Calculated properties

At the PW91 level, the (10-10) surface of wurtzite ZnO (P63mc) (8.4 Å film) shows an electron affinity of 4.72 eV. Measurements on it find an electron affinity of 4.6 eV ((10-10) face).
At the PBE level, the zinc germanium nitride (11-20) surface (R3m, No. 160) (6.4 Å film) shows an electron affinity of 4.89 eV.
According to SCAN, a nanosheet of SnGe₃N₂Br₂ (remark: doubtful) has an electron affinity of 4.64 eV.
At the PBE+D3(BJ) level, a nanosheet of SnPt₃S₂Se₆ (P2/m, No. 10) (2 layers) shows an electron affinity of 4.64 eV.
At the PBEsol level, the Zn₅S₃Se₂ (11-20) surface (R3m, No. 160) (5.8 Å film) shows an electron affinity of 3.55 eV.
At the LAK level, the ScTlSe₂ (11-20) surface (R-3m, No. 166) (5.9 Å film) shows an electron affinity of 3.69 eV.
At the PBE level, the LaSO (110) surface (Cmce, No. 64) (5.4 Å film) shows an electron affinity of 1.97 eV.
According to RPBE, the stannous fluoride (001) surface (P4₁2₁2, No. 92) (10.7 Å film) has an electron affinity of 2.06 eV.
According to r2SCAN, a (11-20)-oriented film of Ga₂AlAs₃ (about 8 Å thick ({110} on the underlying cubic axes)) has an electron affinity of 4.05 eV.
At the PBEsol level, the (11-20) surface of InAlPAs (R3m) (10.3 Å film) shows an electron affinity of 4.32 eV.
According to PBE, a nanosheet of WMoO₆ (Pmn2₁, No. 31) (1 layer) (remark: doubtful) has an electron affinity of 7.65 eV.
According to PBE, the AlGa₂N₃ (100) surface (Imm2, No. 44) (9.5 Å film) has an electron affinity of 3.69 eV.
At the PBEsol level, the strontium chloride (100) surface (Pnnm, No. 58) (13.2 Å film) shows an electron affinity of 2.48 eV.
At the r²SCAN+rVV10 level, a nanosheet of InGaTe₂ (P6₃mc, No. 186) (3 layers) (remark: doubtful) shows an electron affinity of 4.03 eV.
According to PBE, the InGaAsSb (010) surface (Pmm2, No. 25) (15.4 Å film) has an electron affinity of 4.33 eV.
At the HSE06@PBE level, a sheet of Au2WS4 (P-42m) (3 layers) shows an electron affinity of 4.05 eV.
According to r²SCAN+D3(BJ)-ATM, a nanosheet of antimony selenide (Pnma, No. 62) (4 layers) has an electron affinity of 4.17 eV. Measurements on Sb2Se3 (Pnma) find an electron affinity of 4.15 eV.
At the PBE level, the delafossite copper indium oxide (11-20) surface (10.1 Å film) shows an electron affinity of 4.39 eV.
At the PBE level, the wolframite indium tantalate (001) surface (10.4 Å film) shows an electron affinity of 4.09 eV.
At the revTPSS level, the CdSnMoO₆ (11-20) surface (P312, No. 149) (8.0 Å film) shows an electron affinity of 5.54 eV.
At the PBEsol level, the Mg₂CdZnO₄ (110) surface (P4mm, No. 99) (11.0 Å film) shows an electron affinity of 3.61 eV.
At the PBEsol level, a (110) film of GaAs (about 8 Å thick, with N for the outermost As) shows an electron affinity of 4.95 eV.
At the HSE06 level, the FePtSi₂ (001) surface (P2₁, No. 4) (4.7 Å film) (remark: doubtful: the step to a band edge, which was taken from another method's bands, may not hold here) shows an electron affinity of 4.82 eV.
According to PBE, As on the Se site in a sheet of gallium selenide (1 in 18) has an electron affinity of 5.49 eV.
At the PBE level, the MgZnO₂ (11-20) surface (R-3m, No. 166) (9.0 Å film) shows an electron affinity of 3.76 eV.
According to rev-vdW-DF2, a nanosheet of alpha-germanium monosulfide (1 layer) has an electron affinity of 3.53 eV. Measurements on GeS (Pnma) find an electron affinity of 4.11 eV (photoemission ionisation energy minus band gap).
At the r2SCAN level, a nanosheet of WSSe (remark: doubtful) shows an electron affinity of 3.28 eV.
According to PBE, a nanosheet of Pt₃S₃TeSe₂ (remark: doubtful) has an electron affinity of 3.92 eV.
According to LDA, a nanosheet of Sb₄Se₃Te₃ (Pm, No. 6) (1 layer) (remark: doubtful) has an electron affinity of 4.16 eV.
At the LDA level, the diaspore-type HGaO₂ (010) surface (4.5 Å film) shows an electron affinity of 6.11 eV.
According to r2SCAN, the (11-20) surface of Ga2NAs (R3m) (3.6 Å film) has an electron affinity of 3.30 eV.
At the revTPSS level, the AsP (11-20) surface (R3m, No. 160) (9.1 Å film) shows an electron affinity of 4.75 eV.